DFT results

- strontium sulphate in Pbcn: r2SCAN formation energy from the elements -2.40 eV atom⁻¹ [experiment: SrSO4 (Pnma): formation enthalpy -2.5101 eV/atom (298 K)]
- (10-14) intermetallic Nb2Fe surface in P-3m1: r2SCAN specific surface energy 2.46 J m-2
- MnTiO4 (manganese titanium oxide) in I41md, transition: Néel: r2SCAN fit to orders Curie–Weiss temperature Θ_CW from exchange parameters fitted to magnetic orderings -89 K
- dichromium tritelluride in P-31c: r2SCAN net magnetization 1.21 μB per atom [experiment: net moment 0.8 μB/atom (from magnetisation measurements)]
- BaSnNbN3 in Pna21: r2SCAN+rVV10 ρ 5.68 g/cc, E_compound − E_competing phases -21 meV/atom, energy of cohesion 5.42 eV atom⁻¹
- intermetallic Er2Mn2Fe15 in P63/mmc: r2SCAN average volume per atom 13.8 Å^3/atom
- Fe3B2 (iron boride) in P4/mbm: r2SCAN shear modulus 159 GPa, Young's modulus E 389 GPa
- Ti2CN4 in P-1: r2SCAN+rVV10 average volume per atom 12.4 Å^3/atom